PBE run on ordered TaAs0.5P0.5 (Imm2, orthorhombic), (0 1 0) surface, thickness t = 5.1 Å finished: mean distance to the nearest neighbour = 2.506 Å, distance between the film's outermost nuclei = 3.682 Å, shortest distance between two atoms = 2.446 Å
LDA run on Al2CuCo (P4/mmm, tetragonal), (1 1 0) surface, thickness t = 6.1 Å (remark: doubtful) finished: work function = 4.76 eV
vdW-DF-cx run on BiZnCu6 (P-6m2, hexagonal) finished: density of states within about 0.4 eV of the Fermi level = 0.289 states/eV per atom
PET-OMat-S+D3(BJ) (machine-learned potential) run on ordered In0.8Al0.2As (I-4m2, tetragonal) (remark: without LO-TO splitting) finished: highest zone-center phonon frequency = 341 cm-1
r2SCAN run on PtIrGe2 (Pmn21, orthorhombic), (1 0 0) surface, thickness t = 3.7 Å finished: work function = 4.94 eV
LDA run on LiZr (P4/nmm, tetragonal) finished: density of states within about 0.2 eV of the Fermi level = 0.889 states/eV per atom, mean Fermi velocity = 2.550 10⁵ m/s
PBEsol run on FeCo (Cmme, orthorhombic), (0 1 0) surface, thickness t = 7.9 Å finished: mean distance to the nearest neighbour = 2.375 Å, distance between the film's outermost nuclei = 5.985 Å, shortest distance between two atoms = 2.347 Å
LDA run on CuCl (Pa-3) finished: lattice constant a = 6.342 Å
PBE+D3(BJ) run on MoNbSe4 (P-6m2, hexagonal), W on the Mo site (W_Mo), 1 of 4 replaced finished: lattice constant a = 3.360 Å, lattice constant c = 12.32 Å, mean distance from the doped site to its 6 nearest neighbours = 2.540 Å, change in volume per atom = 0.343 %
rev-vdW-DF2 run on TiMoTe4 (P-6m2), I substituting for Te (next to 3 Mo), 1 in 16 finished: substitution energy = 0.15 eV
PBEsol run on RuO2 (Pa-3), (110) surface, 5.1 Å film finished: work function = 4.85 eV; vs measured: RuO2 (P42/mnm): work function = 5.1 eV
PBEsol run on MnCrB2 (Amm2, orthorhombic), neutral Cr monovacancy (V_Cr), relative to the pure elements, supercell of 24 atoms finished: formation energy = 2.86 eV
PBEsol run on V2Ta2CN3 (Fmm2, orthorhombic) finished: volume = 9.7 Å³/atom
PET-OMat-S+D3(BJ) (machine-learned potential) run on CdBa2As2 (Cmc21, orthorhombic), (1 0 0) surface, thickness t = 4.6 Å finished: surface energy = 0.68 J/m2
PBEsol run on In4N3Cl3 (Cm, monoclinic) finished: formation energy = -0.17 eV/atom
r2SCAN run on Fe2BaS3 (Cmcm, orthorhombic), (1 1 0) surface, thickness t = 13.5 Å (remark: doubtful: it includes the strain energy of another functional's geometry) finished: surface energy = 0.42 J/m2
PBEsol run on Zr2TaC3 (I4/mmm), (001) surface, 6.9 Å film finished: work function = 3.34 eV
r2SCAN run on C16 FeZr2, Mn on the Fe site (Mn_Fe), dopant: Mn, 12.5% finished: lattice constant a = 6.226 Å, lattice constant c = 5.755 Å, mean distance from the doped site to its 10 nearest neighbours = 2.740 Å, change in volume per atom = 0.125 %
rSCAN run on tetragonal Cu2BaS2, (1 0 0) surface, thickness t = 5.8 Å (remark: doubtful: it includes the strain energy of another functional's geometry) finished: surface energy = 0.87 J/m2
PBE run on ordered Hf0.5Zr0.5NiAl (P-62m, hexagonal), neutral Ni monovacancy (V_Ni) (site 3 of 3), relative to the pure elements, supercell of 36 atoms (remark: doubtful: it includes the strain energy of another functional's geometry) finished: formation energy = 1.56 eV
LDA run on ordered In0.75Ga0.25Se0.5S0.5 (P3m1, trigonal), As on the Se site (As_Se) (site 1 of 2), 1 of 8 replaced finished: substitution energy = 1.76 eV
MACE-MPA-0 (machine-learned potential) run on monoclinic Fe3Se4 (C2/m), (010) surface, 6.8 Å film finished: surface energy = 0.48 J/m2
AM05 run on cubic perovskite CsCdBr3 (Pm-3m) finished: mean electron effective mass = 0.13 m_e
r2SCAN run on ordered Hf0.5Ti0.5VO4 (Pm, monoclinic) finished: density of states within about 0.4 eV of the Fermi level = 0.124 states/eV per atom, spin polarisation near the Fermi level = 99.41 %, largest spin moment on one atom = 1.070 μB
MACE-MPA-0 (machine-learned potential) run on SrAg2 (Imma) finished: volume = 26.7 Å³/atom; vs measured: volume = 25.57 Å³/atom (diffraction)
SevenNet-0 (machine-learned potential) run on SnTiS4 (Imma, orthorhombic) finished: volume = 22.3 Å³/atom
r2SCAN run on PtLi2Sb (F-43m, cubic), (1 1 0) surface, thickness t = 13.5 Å finished: work function = 4.10 eV
PBE run on ZrO2 (P42/nmc), (100) surface, 3.6 Å film finished: ionization energy = 6.23 eV
PBE run on ordered GaP0.25As0.5Sb0.25 (Cm, monoclinic) finished: formation energy = -0.29 eV/atom
r2SCAN run on MnSb, (10-10) film, about 10 Å thick finished: net magnetic moment = 1.77 μB/atom
PBEsol run on t-Bi2Pt finished: density of states within about 0.4 eV of the Fermi level = 0.416 states/eV per atom
PBE run on In2Ni3Sb2 (C2/m, monoclinic), (0 0 1) surface, thickness t = 10.3 Å finished: surface energy = 0.84 J/m2